orthorhombic B4NAs3 (Pmm2, #25) | HSE06 hybrid DFT | computed band-gap energy: 0.8 eV
rhombohedral CsRbSn2Br6 (R32, #155) | HSE06 hybrid DFT | computed band-gap energy: 1.4 eV
rhombohedral SbInO3 (R3c, #161) | HSE12s (remark: doubtful) | computed band-gap energy: 4.4 eV
tetragonal TiCoPtGa (I-4m2, #119), at 4 GPa | PBEsol+SOC | computed band-gap energy: 0.0 eV
monoclinic ordered In0.625Al0.375N (Cm, #8) | HSE06 hybrid DFT | computed band-gap energy: 1.6 eV
triclinic GaBr2I (P-1, #2) | DD-r2SCANH | computed band-gap energy: 5.4 eV
orthorhombic TiAl2Si (Cmcm, #63), on the lattice of ZrAl2Si | SCAN | computed band-gap energy: 0.0 eV
tetragonal SrIr2In2 (I4/mmm, #139) | r2SCAN+SOC | computed band-gap energy: 0.0 eV
orthorhombic NbZr3C4 (Pmmm, #47) | DFT (PBEsol) | computed band-gap energy: 0.0 eV
tetragonal BaO (P42/mnm, #136) | mBJ | computed band-gap energy: 4.1 eV; vs experiment: BaO (Fm-3m): band gap = 3.95 eV
triclinic CuC2N2S2 (P-1, #2) | HSE06 hybrid DFT | computed band-gap energy: 2.1 eV; vs experiment: band gap = 1.3 eV (triclinic chain structure, powder, diffuse reflectance)
monoclinic AlInSi2S6 (Cm, #8), +1.2% uniaxial strain along [100] | r2SCAN+rVV10 | computed band-gap energy: 1.4 eV
monoclinic Pd4CuAuSn4 (C2/m, #12) | HSE06 hybrid DFT | computed band-gap energy: 0.0 eV
KLiHgSe2 (I-4m2) | r2SCAN0 | computed band-gap energy: 2.3 eV
tetragonal Ba2ScO3Cl (P4/nmm, #129) | evGW0@r2SCAN | computed band-gap energy: 5.0 eV
YB2 (Cmcm) | r2SCAN meta-GGA | computed band-gap energy: 0.0 eV; vs experiment: YB2 (phase not stated): band gap = 0 eV (metallic, no gap)
tetragonal ordered Sr0.5Ca0.5S (P4/mmm, #123), +3% biaxial strain in the (001) plane, other dimensions held | WC | computed band-gap energy: 2.3 eV
tetragonal Bi3S3O2 (I4/mmm, #139) | HSEsol | computed band-gap energy: 0.8 eV
tetragonal Mn2InGe (I4mm, #107) | HSE06 hybrid DFT (remark: doubtful: it relaxed to a cell whose proportions differ from the given one's by over 8%) | computed band-gap energy: 0.0 eV
brownmillerite Ba2In2O5, +1.2% uniaxial strain along [100] | B3LYP | computed band-gap energy: 2.5 eV; vs experiment: Ba2In2O5 (Ima2): optical gap = 2.94 eV (at an unstated temperature, by diffuse reflectance spectroscopy, on a polycrystal)
trigonal Ni2Ga2Al (P-3m1, #164), +1% biaxial strain in the (0001) plane | optB86b-vdW | computed band-gap energy: 0.0 eV
hexagonal ScTiRh (P-62m, #189) | DFT-LDA | computed band-gap energy: 0.0 eV
tetragonal TiRh4 (I4/m, #87) | HSE06 hybrid DFT | computed band-gap energy: 0.0 eV
NaCl-type InSe, +2.25% biaxial strain in the (001) plane, other dimensions held | DFT (PBEsol) | computed band-gap energy: 0.0 eV; vs experiment: unstrained InSe (R3m): band gap = 1.26 eV (300 K, Photoluminescence)
Nb3Mn2Pd (P4/mmm) | HSE06 hybrid DFT | computed band-gap energy: 0.0 eV
Pb4Hg3S6Se (R3m), at 1 GPa | vdW-DF3-opt1 | computed band-gap energy: 0.2 eV
tetragonal TaTi2Ru3 (P4/mmm, #123) | WC | computed band-gap energy: 0.0 eV
orthorhombic In2AlSb3 (Imm2, #44) | DFT (PBEsol) | computed band-gap energy: 0.2 eV
trigonal AgC2N3 | DFT (PBEsol) | computed band-gap energy: 2.9 eV
orthorhombic Na2PbI4 (Cmmm, #65) | TASK | computed band-gap energy: 4.2 eV
cubic BTaO4 (F-43m, #216) | HSE06 hybrid DFT | computed band-gap energy: 6.4 eV
cubic Bi12SnO20 (I23, #197) | DFT-LDA | computed band-gap energy: 2.2 eV; vs experiment: band gap = 2.86 eV (powder, 295 K, diffuse reflectance)